DFT results

We ran GFN1-xTB (tight binding) on In3AlN4 (Cm) and found that its cell volume per atom is 16.1 A^3/atom.
When MgCr3O6 (Cmmm, orthorhombic) is calculated with PBE+U, the cell volume per atom is 10.8 A^3/atom.
When MnPS3 (manganese thiophosphate) (C2/m, monoclinic) (-1.5% uniaxial strain along [010]) is calculated with rev-vdW-DF2, the cell volume per atom is 19.8 A^3/atom.
When cubic molybdenum monocarbide (Fm-3m, cubic) (at 10 GPa) is calculated with PET-MAD-S 1.6 (machine-learned potential), the cell volume per atom is 10.1 A^3/atom.
When CaBiS2F (P4/nmm, tetragonal) is calculated with PET-MAD-S 1.6+D3(BJ) (machine-learned potential), the cell volume per atom is 21.2 A^3/atom.
When HfZrNb2N4 (Pmmm, orthorhombic) (+0.75% biaxial strain in the (100) plane) is calculated with DFT (PBE), the cell volume per atom is 11.4 A^3/atom.
When Ta2H (tantalum hemihydride) (C2/m, monoclinic) is calculated with SevenNet-l3i5 (machine-learned potential), the cell volume per atom is 12.9 A^3/atom.
When K4HfCO6 (Imm2, orthorhombic) is calculated with r2SCAN meta-GGA, the cell volume per atom is 17.6 A^3/atom.
We ran DFT (PBE) on Pt3Pd5Ge8 (Pm, monoclinic) (-0.5% biaxial strain in the (100) plane) and found that its cell volume per atom is 16.7 A^3/atom.
When AlBAs2 (P-6m2, hexagonal) is calculated with rVV10, the cell volume per atom is 24.4 A^3/atom.
We ran SevenNet-0 (machine-learned potential) on Ta2TiC3 (Immm, orthorhombic) (-1% biaxial strain in the (010) plane) and found that its cell volume per atom is 10.7 A^3/atom.
When PbGeO2 (Cm, monoclinic) is calculated with rev-vdW-DF2, the cell volume per atom is 17.6 A^3/atom.
When Ga4AlP2As3 (R3m, rhombohedral) (-0.5% biaxial strain in the (0001) plane) is calculated with PET-OMAD-S (machine-learned potential), the cell volume per atom is 21.5 A^3/atom.
We ran DFT (PBEsol) on Ca2OsH6 (Fm-3m, cubic) (-1% biaxial strain in the (110) plane) and found that its cell volume per atom is 10.0 A^3/atom.
We ran DFT (PBEsol) on C15 SrIr2 and found that its cell volume per atom is 18.6 A^3/atom.
We ran revPBE on Pt2Ni2GeSi3 (Pm, monoclinic) and found that its cell volume per atom is 14.5 A^3/atom.
We ran GFN1-xTB (tight binding) on wurtzite indium monophosphide and found that its cell volume per atom is 26.7 A^3/atom. Experiment gives InP (F-43m) a volume of 25.27 Å³/atom (diffraction).
We ran MACE-MPA-0 (machine-learned potential) on Sr2HfZrO6 (Pmma, orthorhombic) and found that its cell volume per atom is 14.2 A^3/atom.
When W2Ti2SeSTe6 (Pm, monoclinic) (+0.75% biaxial strain in the (001) plane) is calculated with rev-vdW-DF2, the cell volume per atom is 25.1 A^3/atom.
When LaLuAl2O6 (R32, rhombohedral) (+2% uniaxial strain along [0001]) is calculated with MACE-MPA-0+D3(BJ) (machine-learned potential), the cell volume per atom is 10.6 A^3/atom.
We ran SevenNet-0 (machine-learned potential) on ordered NiGe0.125Si0.875 (Cm, monoclinic) and found that its cell volume per atom is 12.4 A^3/atom.
When ordered Mg0.2Zn0.8S (R3m, rhombohedral) (+1.5% biaxial strain in the (0001) plane) is calculated with PET-OMAD-S (machine-learned potential), the cell volume per atom is 20.3 A^3/atom.
When FeB (iron monoboride) (Pnma, orthorhombic) (+1.2% uniaxial strain along [010]) is calculated with DFT (PBEsol), the cell volume per atom is 7.7 A^3/atom. In the lab, unstrained FeB (Pnma) shows a volume of 8.23 Å³/atom (300 K, diffraction).
When Sr2BiNbO6 (Pmm2, orthorhombic) is calculated with DFT (PBEsol), the cell volume per atom is 16.6 A^3/atom.